How well do first-principles methods describe finnemanite (Pb5As3O9Cl)?

Volume
- calculated, r2SCAN+rVV10: 17.86 Å³/atom
- calculated, DFT (r2SCAN): 18.36 Å³/atom
- lab: 18.03 Å³/atom (298 K, diffraction)
- lab: 18.08 Å³/atom (diffraction)

Density
- calculated, r2SCAN+rVV10: 7.44 g/cm³
- calculated, DFT (r2SCAN): 7.24 g/cm³
- lab: 7.265 g/cm³ (finnemanite, single crystal)
- lab: 7.55 g/cm³ (finnemanite, single crystal, calculated from X-ray cell)